First-principles data

(NH4)2B4O7 (Fdd2) | an optimally tuned hybrid | theoretical VBM–CBM gap 8.42 eV
TlBaInThTe5 (Cmc21) | r2SCAN+rVV10 | bulk modulus K 26 GPa
NaEuAsS4 (Ama2) | r²SCAN | V/N 24.1 Å³ per atom; vs experimental value: volume = 24.06 Å³/atom (100 K, diffraction)
Ni2CoSe4 (C2/m) | r²SCAN | heat of formation -0.31 eV/atom
MnO(OH) (Cm) | r2SCAN+rVV10 | heat of formation -1.71 eV/atom; vs experimental value: MnO(OH) (monoclinic, P21/c): formation enthalpy = -577 kJ/mol (298 K)
trirutile-type Li2MoF6 | r²SCAN | V/N 11.0 Å³ per atom; vs experimental value: volume = 11.21 Å³/atom (diffraction)
LaPt2Sn2 (P63/mmc) | r²SCAN | V/N 24.1 Å³ per atom
Li2B11C3 (Pm) | r²SCAN | heat of formation -0.09 eV/atom
LaPaO4 (I41/amd) | HSE06 | theoretical VBM–CBM gap 4.53 eV
CuMgScS3 (R3m) | r2SCAN+rVV10 | magnetization M 0.00 μ_B/atom
Heusler Ru2FeSi | r2SCAN+rVV10 | V/N 12.6 Å³ per atom
CuGaGeS4 (I-4) | r2SCANh | heat of formation -0.61 eV/atom
Li3AlF6 (C2/m) | r²SCAN | magnetization M 0.00 μ_B/atom
cubic CsClO4 (F-43m) | r²SCAN | V/N 20.5 Å³ per atom; vs experimental value: volume = 21.01 Å³/atom (diffraction)
Li2Ag2O3 (P-1) | r²SCAN | heat of formation -0.91 eV/atom
Ti6BiSb (Pm-3) | PBE | mass density 7.03 g/cc | signed distance to the hull of all other phases (positive above) 3 meV atom⁻¹ | cohesive energy E_c 4.86 eV/atom | DOS at E_F 1.92 per eV per atom
VO2 (P21/c) | r²SCAN | mass density 4.18 g/cc | signed distance to the hull of all other phases (positive above) 31 meV atom⁻¹ | cohesive energy E_c 6.06 eV/atom; vs experimental value: density = 4.65 g/cm³ (monoclinic, X-ray density), cohesive energy = 5.96 eV per atom (heats of formation)
Lu12Ni5Zn2 (Imm2) | r²SCAN (remark: the magnetic order is undecided) | magnetization M 0.05 μ_B/atom
Mn3S4 (Cmmm) | r²SCAN | maximum local moment m_max 4.13 μ_B | magnetization 0.00 T | absolute value of the spin polarization at E_F 0.0 % | E(lowest non-FM order) − E(FM) -20 meV per magnetic atom
BaPbCu4O4 (P2/c) | r²SCAN | V/N 16.1 Å³ per atom
FrVOF3 (P4bm) | r2SCAN+rVV10 | V/N 16.4 Å³ per atom
C15 PuMn2 (Fd-3m) | PBE | magnetization M 0.27 μ_B/atom
Na2MnFeP2 (P-4m2) | r²SCAN | heat of formation -0.55 eV/atom
BaCu2GaS4 (Ama2) | PBE | magnetization M 0.00 μ_B/atom
Cs2PtBi2 (Cmmm) | PBE | heat of formation -0.34 eV/atom
Sr3CdBr8 (R-3m) | DD-RSH-CAM with spin-orbit coupling | theoretical E_g^dir − E_g (DD-RSH-CAM) 0.00 eV
Lu3O4Cl (P4/mmm) | HSE06 | theoretical VBM–CBM gap 2.43 eV
BiO2 (C2/c) | derived from G0W0@HSE06 | G0W0 correction to the HSE06 band gap 0.50 eV
BiMg2AlSe5 (P3m1) | r²SCAN | magnetization M 0.00 μ_B/atom
GdIr2GeSi (I4mm) | r²SCAN | heat of formation -1.00 eV/atom
Cs2Li4Te3 (I4/mmm) | G0W0@r2SCAN (with r2SCAN's spin-orbit coupling added) | theoretical minimum direct band gap (G0W0+SOC) 3.77 eV | theoretical energy of the minimum direct gap above E_g in G₀W₀ with SO coupling 0.02 eV
demicheleite-(Cl) (BiSCl) | HSE06 | theoretical min. direct gap 2.61 eV; vs experimental value: band gap = 1.89 eV (SbSI type)